formula & symmetry & system & theory & remark & heat of formation [eV atom⁻¹] & measured \\
\hline
Sc2Rh4TlAl & P4/mmm & - & PBEsol & - & -0.8 & - \\
ordered In$_{0.6}$Al$_{0.4}$P & P4/mmm, tetragonal & - & HSE06 & doubtful: it includes the strain energy of another functional's geometry & 0.1 & - \\
Cu1 F6 Zr1 & I4/m, tetragonal & - & rev-vdW-DF2 & - & -2.9 & - \\
Nb1 Rb3 Se3 Te1 & Cmc2$_1$, orthorhombic & Cm order with 40% unlike pairs & LDA & doubtful: it includes the strain energy of another functional's geometry & -1.1 & - \\
C4 V3 W1 & P4/mmm, tetragonal & - & r²SCAN+rVV10 & doubtful: it includes the strain energy of another functional's geometry & -0.4 & - \\
As3 In5 S3 & Pmm2, orthorhombic & - & HSE06 & - & -0.5 & - \\
Co2 Ga1 Ir2 Mn2 Si1 & P$\bar{4}$m2, tetragonal & - & HSE06 & doubtful: it includes the strain energy of another functional's geometry & -0.5 & - \\
C6H9TlF3NO & P21/c & - & LDA & doubtful: it includes the strain energy of another functional's geometry & -0.6 & - \\
Ge1 Mo5 & Cmmm, orthorhombic & - & RPA@r²SCAN & - & 0.0 & - \\
Al1 Au6 La2 & P$\bar{3}$m1, trigonal & - & MACE-MPA-0 (machine-learned potential) & - & -0.7 & - \\
SiO2 & C2/m & - & r²SCAN & - & -2.9 & SiO2 (P3121): formation enthalpy = -3.147 eV/atom (298 K, Kubaschewski thermochemical tables) \\
Ge1 Si1 Ta1 V2 Zr1 & Pm, monoclinic & - & r²SCAN & - & -0.7 & - \\